DFT results

When Zn₄N in Pm-3m is calculated with r2SCAN+rVV10, the atomic volume is 13.7 Å3/atom.

When Mg3NP in Pm-3m is calculated with AFQMC, the E_coh per atom is 3.502 eV per atom.

We ran r2SCAN on tetragonal zircon BiVO₄ in I4₁/amd (+1.5% uniaxial strain along [001]) and found that its E(ε) − E(0) is 2.055 meV atom⁻¹ and its uniaxial tensile stress (negative in compression) is 3.116 GPa.

When Nb₂MoIr in Fm-3m is calculated with r2SCAN, the atomic volume is 16.3 Å3/atom.

When TiTaSi in P4/nmm is calculated with PBEsol, the softest optical mode frequency at q = 0 (negative if unstable) is 134.6 cm⁻¹.

When ilmenite NiTiO3 in R-3 is calculated with r2SCAN (remark: not the ground state), the max. atomic spin moment m_s is 1.656 μ_B. Experiment gives it an ordered moment of 2.3 μB (for Ni, neutron diffraction).

When Ga₃Al₂N₄Sb in R3m is calculated with r2SCAN, the ρ_calc is 5.170 g/cm³, the average nearest-neighbour interatomic distance is 1.993 angstrom, the unit cell dimension a is 3.134 angstrom, the cell length c is 49.95 angstrom and the average Sb-site bond length (4 nearest neighbors) is 3.025 angstrom.

We ran PBEsol on CaPdF6 in Fm-3m and found that its arithmetic mean of the Voigt and Reuss shear moduli is 22.15 GPa, its VRH-averaged elastic modulus E is 59.23 GPa, its elastic constant C11 is 152.7 GPa, its elastic constant C12 is 14.50 GPa and its elastic constant C44 is 7.75 GPa.

When AuSnSb in F-43m is calculated with PET-OMat-S (machine-learned potential) (remark: without LO-TO splitting), the highest-frequency Γ mode without LO–TO splitting is 90 cm⁻¹.

We ran r2SCAN on InAl₃PAs₃ in Pmm2 (at 2 GPa) (remark: without LO-TO splitting) and found that its highest-frequency Γ mode without LO–TO splitting is 431 cm⁻¹.

We ran PBEsol on TaZrC₂ in R3m and found that its atomic volume is 12.0 Å3/atom.

When LiAlS₂O₈ in C2/m is calculated with r2SCAN, the ρ_calc is 2.903 g/cm³, the average nearest-neighbour interatomic distance is 1.539 angstrom, the unit cell dimension a is 7.753 angstrom, the length of lattice vector b is 5.064 angstrom, the cell length c is 6.599 angstrom and the β (conventional cell) is 93.56 degrees.

We ran PBEsol on YAlO₃ in R-3c (+2.4% biaxial strain in the (0001) plane) (remark: without LO-TO splitting) and found that its highest-frequency Γ mode without LO–TO splitting is 717 cm⁻¹.

When alpha-CdSO4 in Pmn21 (at 4 GPa) is calculated with PBEsol, the atomic volume is 11.6 Å3/atom. In the lab, CdSO4 (Pmn21) at ambient pressure shows a volume of 12.12 Å³/atom (diffraction).

We ran MACE-MPA-0 (machine-learned potential) on CaAgBiO₄ in I-4 and found that its softest optical mode frequency at q = 0 (negative if unstable) is 57.17 cm⁻¹.

When Ba₂YAgO₄ in P4/mmm is calculated with mBJ, the theoretical E_gap is 3.16 eV.

We ran PBEsol on SrCu₂SiSe₄ in I-42m (on the lattice of CaCu2SiSe4) (remark: without LO-TO splitting) and found that its highest-frequency Γ mode without LO–TO splitting is 429 cm⁻¹.

We ran PET-OMat-S (machine-learned potential) on In₃BSbAs₃ in Amm2 and found that its atomic volume is 26.6 Å3/atom.

We ran HSE06+D3 on ClF in P2₁/c (at 4.5 GPa) and found that its softest optical mode frequency at q = 0 (negative if unstable) is 77.86 cm⁻¹.

When CaZrN₂ in R-3m (at 1.5 GPa) is calculated with PBEsol, the atomic volume is 12.9 Å3/atom.

When LaNiAl₄Ge₂ in R-3m is calculated with r2SCAN, the softest optical mode frequency at q = 0 (negative if unstable) is 84.23 cm⁻¹.

When half-Heusler NbIrGe in F-43m is calculated with PBE0+SOC, the polycrystalline Poisson's ratio ν (Hill average) is 0.312, the longitudinal wave speed c_L in a polycrystal is 5.499 km/s, the v_t (polycrystal) is 2.875 km/s and the elastic Debye temperature θ_D is 367.6 K.

We ran r2SCAN on BaY₂S₂Se₂ in Cccm (on the lattice of BaIn2S2Se2) and found that its ε(0) is 9.6.

We ran rVV10 on orthorhombic CuGeO3 in Pmma (remark: not the ground state; without LO-TO splitting) and found that its highest-frequency Γ mode without LO–TO splitting is 756 cm⁻¹. Measurements on CuGeO3 (Pmma) find a highest zone-centre phonon of 890.9 cm⁻¹ (orthorhombic, non-dimerized, single crystal, inelastic neutron scattering).